Calculated properties

| Crystal | Space group | System | observed | Functional | Volume [Å^3/atom] |
|---|---|---|---|---|---|
| CoPtSi | F-43m | - | - | DFT-LDA | 13 |
| hexagonal SnNi3 | - | - | volume = 12.89 Å³/atom (diffraction) | BEEF-vdW | 13 |
| AlPt2Ni2 | No. 12 | - | - | HSE | 13 |
| HgZnS2 | I-42d | - | - | r2SCAN50 | 22 |
| Sn2GeSSe5 | No. 156 | - | - | DFT-LDA | 23 |
| AlBNP | Pmm2 | -1% biaxial strain in the (010) plane | - | HSE | 11 |
| Zn2IrSr | No. 8 | - | - | r²SCAN | 22 |
| WV3Si2 | No. 42 | - | - | GGA-PBEsol | 13 |
| PtPdCu8 | No. 83 | - | - | GGA-PBEsol | 12 |
| InBaSb | No. 156 | - | - | r²SCAN | 37 |
| Mg5ZnTe6 | P-31m | +1% uniaxial strain along [0001] | - | SG4 | 25 |
| AgRuMo | No. 107 | - | - | r²SCAN | 16 |